First-principles data

rhombohedral ZnCdSe2 (R3m) / r2SCAN+rVV10 (remark: without LO-TO splitting) / highest zone-center phonon frequency 214 cm⁻¹
tetragonal AlPO4 (I-4) / r2SCAN (remark: without LO-TO splitting) / highest zone-center phonon frequency 1118 cm⁻¹
cubic Cr4Co3LaO12 (Im-3) / r2SCAN+U (remark: without LO-TO splitting) / highest zone-center phonon frequency 635 cm⁻¹
orthorhombic VCdCuO4 (Cmcm) / r2SCAN (remark: without LO-TO splitting) / highest zone-center phonon frequency 832 cm⁻¹
orthorhombic MnCsO4 (Pnma) / r2SCAN (remark: without LO-TO splitting) / highest zone-center phonon frequency 1018 cm⁻¹
garnet-type W2Nd3Li3O12 / r2SCAN (remark: without LO-TO splitting) / highest zone-center phonon frequency 811 cm⁻¹
stannite SnFeCu2S4 / r2SCAN (remark: without LO-TO splitting) / highest zone-center phonon frequency 335 cm⁻¹ [measured: SnFeCu2S4 (I-42m): highest zone-centre phonon = 350 cm⁻¹ (nanostructure, 295 K, far-infrared reflectivity)]
hexagonal SnAuLa (P63mc) / r2SCAN (remark: without LO-TO splitting) / highest zone-center phonon frequency 153 cm⁻¹
AlNbO4 (Pbcn) / r2SCAN (remark: without LO-TO splitting) / highest zone-center phonon frequency 858 cm⁻¹
LaNbO3(TeO3) (P-1) / r2SCAN (remark: without LO-TO splitting) / highest zone-center phonon frequency 896 cm⁻¹
TiCoGe (P-62m) / r2SCAN (remark: has imaginary modes; without LO-TO splitting) / highest zone-center phonon frequency 310 cm⁻¹
monoclinic C4H6O6Zn (P21/c) / r2SCAN+rVV10 (remark: without LO-TO splitting) / highest zone-center phonon frequency 3207 cm⁻¹